{"compound": "B2 MgAg", "space_group": "Pm-3m, #221", "method": "optB86b-vdW", "unit cell dimension a [angstrom]": 3.303, "experimental value": "a = 3.31 Å (β', powder, 295 K, slightly Ag-rich, 17.34 wt% Mg, X-ray diffraction)"}
{"compound": "CsCl-type LaAg", "space_group": "Pm-3m", "method": "AM05", "elastic stiffness constant C33 [GPa]": 65.3, "elastic stiffness constant C44 [GPa]": 23.6, "elastic stiffness constant C66 [GPa]": 23.6, "experimental value": "C44 = 20.9 GPa (270 K, elastic constant measurement)"}
{"compound": "A15 Mo3Ga", "space_group": "Pm-3n, #223", "method": "vdW-DF3-opt2", "mean atomic volume [Å3/atom]": 15.1, "experimental value": "volume = 15.05 Å³/atom (2 K, diffraction)"}
{"compound": "zinc-blende BeSe", "space_group": "F-43m, #216", "method": "LAK", "E_f [eV/atom]": -0.86}